Calculated properties

WC predicts that FeCoPd2 (Pmmm) has a net spin moment of 1.40 μB/atom.
TPSS predicts that Co2VSi (Fm-3m) has a net spin moment of 0.75 μB/atom.
PBE predicts that Mn3TeO6 (R-3) (+1% biaxial strain in the (0001) plane) (remark: not the ground state) has a net spin moment of 1.50 μB/atom.
AM05 predicts that Fe3Co6GeSi2 (P-3m1) has a net spin moment of 1.31 μB/atom.
PBE+D3(BJ) gives WVSe4 (P-6m2) a net spin moment of 0.15 μB/atom.
LDA+U gives Ca3VSe4 (Pm-3m) a net spin moment of 0.00 μB/atom.
In the lab, unstrained Co0.75Mn0.25 (alloy, Fm-3m) shows a saturation moment per atom of 0.5 μB (magnetisation). PBE gives MnCo3 (R-3m) (under biaxial strain of -1.5% in the (0001) plane) a net spin moment of 1.97 μB/atom.
Measurements on BiFeO3 (perovskite) find a saturation moment per atom of 0.01 μB (in a saturating field, 5 K, weak ferromagnetism of canted antiferromagnet, epitaxial film, SQUID magnetometry). PBEsol gives BiFeO3 (bismuth iron oxide) (R3m) (at 8 GPa) a net spin moment of 0.53 μB/atom.
PBEsol predicts that RuCo (R-3m) (remark: not the ground state; doubtful) has a net spin moment of 0.48 μB/atom.
PBE+U gives MgMnV4O8 (Imm2) a net spin moment of 0.36 μB/atom.
PBEsol predicts that Fe3CoPdNi7 (Pmm2) (-0.75% biaxial strain in the (001) plane) has a net spin moment of 1.25 μB/atom.
PBEsol gives Sr2FeNbO6 (P4/mmm) a net spin moment of 0.32 μB/atom.
PBE predicts that TmNi2B2C (thulium nickel borocarbide) (I4/mmm) (+3% [001]/[100] shear strain) has a net spin moment of 0.24 μB/atom.
vdW-DF2 predicts that MnTe (manganese monotelluride) (Cmc2_1) (uniaxial strain ε = +0.75% along [010]) has a net spin moment of 0.00 μB/atom.
AM05 predicts that GeNi2O4 (I-42m) (in the GeCu2O4 lattice) has a net spin moment of 0.06 μB/atom.
SCAN gives Fe2CoPt (Pmmm) a net spin moment of 2.01 μB/atom.
r2SCAN gives NaCr4O8 (P1) a net spin moment of 0.69 μB/atom.
rVV10 gives Mn2Co4SiSb (R-3m) a net spin moment of 1.37 μB/atom.
PBE+U gives Ba4Ni6WO16 (I-4m2) a net spin moment of 0.22 μB/atom.
PBE predicts that MnFeSn4 (I422) has a net spin moment of 0.66 μB/atom.
rev-vdW-DF2 predicts that SbTiO3 (P4mm) (remark: not the ground state) has a net spin moment of 0.00 μB/atom.
vdW-DF-cx gives PbRuS4 (Cmmm) a net spin moment of 0.00 μB/atom.
PBEsol predicts that MnS (Cmc21) (+1% uniaxial strain along [001]) has a net spin moment of 0.00 μB/atom.
PBEsol predicts that ZrTiCu2 (P4mm) has a net spin moment of 0.24 μB/atom.